Within SevenNet-l3i5 (machine-learned potential), LuGe2 (#65) ((100) in-plane biaxial strain of +2%) (remark: doubtful: it relaxed to a cell whose proportions differ from the given one's by over 8%) is found to have an energy relative to the unstrained cell of 4.809 meV/atom and a mean in-plane stress, positive in tension of 1.849 GPa.
Within GGA-PBEsol, an atomically thin sheet of PtSe2 is found to have an ionization potential of 5.73 eV.
Within GGA-PBEsol, SnTi3S8 (P-4) (on the lattice of SnTi3Se8) is found to have a mean distance to the nearest neighbour of 2.282 Å and a mean distance from the S site to its 2 nearest neighbours of 2.307 Å.
Within DFT-LDA, NiSi (#59) (under uniaxial strain of +2.4% in the [010] direction, other dimensions fixed) is found to have a density of states within about 0.2 eV of the Fermi level of 0.273 states/eV per atom, a mean Fermi velocity of 5.764 10⁵ m/s, an energy relative to the unstrained cell of 5.371 meV/atom and a uniaxial stress, positive in tension of 6.447 GPa.
Ga4Se3S (#156) was studied in PET-OMat-S+D3(BJ) (machine-learned potential), where its formation energy equals -0.59 eV/atom.
MnRhCd2 (#225) was studied in LDA (VWN), where its magnetic moment equals 0.91 μB/atom.
Within r²SCAN, Pb2BiNbO6 (#123) is found to have a formation energy of -1.57 eV/atom.
WMo3N2 (#44) was studied in GGA-PBE, where its lattice constant a equals 4.213 Å, its lattice constant b equals 4.241 Å, its lattice constant c equals 8.236 Å, its density equals 11.28 g/cm³, its mean distance to the nearest neighbour equals 2.121 Å and its shortest distance from N to its first shell of neighbours equals 2.113 Å.
Within GGA-PBEsol, Ba3Al2TiO8 (#8) ((001) in-plane biaxial strain of +1%) is found to have an energy relative to the unstrained cell of 1.207 meV/atom and a mean in-plane stress, positive in tension of 1.437 GPa.
Within PBE0@PBE, SrCaZr2O6 (#44) (at a pressure of 5 GPa) is found to have a calculated band gap of 6.47 eV.
Ga2ScInN4 (#10) was studied in GGA-PBEsol (remark: doubtful), where its hole mass (harmonic mean over directions) equals 0.603 m_e.
Within GGA-PBEsol, YGa2Al3N6 (#8) is found to have a volume of 11.8 Å³/atom.
LuYCo4 (#216) (FM) was studied in GGA-PBE, where its magnetic moment equals 0.62 μB/atom.
HgZrNSb (#156) (constrained to the HgTiNSb lattice) was studied in GGA-PBE (remark: doubtful), where its density of states within about 0.2 eV of the Fermi level equals 0.185 states/eV per atom.
Within Stillinger-Weber (force field), CdHgSTe (#25) is found to have a bulk modulus of 49 GPa.
Within GGA-PBEsol, Rb2N2O3S3 (#6) is found to have a formation energy of -0.54 eV/atom.
CdZnO2 (P3m1) (-0.75% biaxial strain in the (10-10) plane) was studied in PBEsol+U, where its energy relative to the unstrained cell equals 0.699 meV/atom and its mean in-plane stress, positive in tension equals -1.059 GPa.
Within GGA-PBEsol, Ge3Si (#11) is found to have a calculated band gap of 0.00 eV.
Within PET-OMat-S (machine-learned potential), CoRuNi2 (#12) is found to have a shear modulus (Hill average) of 101.6 GPa, a Young's modulus (Hill average) of 260.7 GPa, a Poisson's ratio (Hill average) of 0.283, a longitudinal speed of sound in a polycrystal of 5.821 km/s, a transverse speed of sound in a polycrystal of 3.203 km/s and an elastic Debye temperature of 469.1 K.
Ce2NbVO8 (I-4) was studied in GGA-PBEsol (remark: doubtful), where its density of states within about 0.4 eV of the Fermi level equals 0.837 states/eV per atom and its spin polarisation near the Fermi level equals 88.39 %.
1T-SnSe2 (P-3m1) (+1.5% uniaxial strain along [11-20]) was studied in rSCAN, where its calculated smallest direct gap equals 1.018 eV. In the lab, unstrained SnSe2 (CdI2 type, P-3m1) shows a smallest direct gap of 1.62 eV (single crystal, 300 K, forbidden direct transitions, optical absorption edge).
Ti2GaAl (#65) was studied in PET-OMat-S (machine-learned potential), where its volume equals 16.0 Å³/atom.
Within HSE06@PBE, PbCaHf2O6 (I-42m) is found to have a calculated smallest direct gap of 4.836 eV.
Within revTPSS, Sr3AsSb (Pm-3m) is found to have a volume of 39.5 Å³/atom.
Within GGA-PBE, PbHgSSe (#187) is found to have a density of states within about 0.2 eV of the Fermi level of 0.156 states/eV per atom.
Within PET-OMat-S (machine-learned potential), gamma-SnF2 (P41212) (-1% biaxial strain in the (001) plane) is found to have a volume of 19.1 Å³/atom. Experimentally, unstrained SnF2 (P212121) has a volume of 18.11 Å³/atom (diffraction).
Within DFT-LDA, K3GaF6 (Fm-3m) (remark: doubtful: it includes the strain energy of another functional's geometry) is found to have a formation energy of -2.96 eV/atom.
Within HSEsol, Cd3Zn5S8 (#156) (+1% axial strain in the [1-100] direction) is found to have a calculated band gap of 2.19 eV.
Within DFT-LDA, Cu6FeGeS8 (F-43m) is found to have a density of states within about 0.4 eV of the Fermi level of 0.543 states/eV per atom, a spin polarisation near the Fermi level of 2.92 % and a largest spin moment on one atom of 2.216 μB.
Li2Y (#227) was studied in DFT-LDA, where its volume equals 21.8 Å³/atom.
Within GGA-PBEsol, CoPtPdRu (#47) (constrained to the CoPtPdNi lattice) is found to have a density of states within about 0.2 eV of the Fermi level of 1.630 states/eV per atom, a mean Fermi velocity of 3.002 10⁵ m/s, a spin polarisation near the Fermi level of -13.45 % and a largest spin moment on one atom of 1.495 μB.
Within GW (G0W0 from PBE), InGaSe2 (#31) is found to have a calculated band gap of 1.26 eV.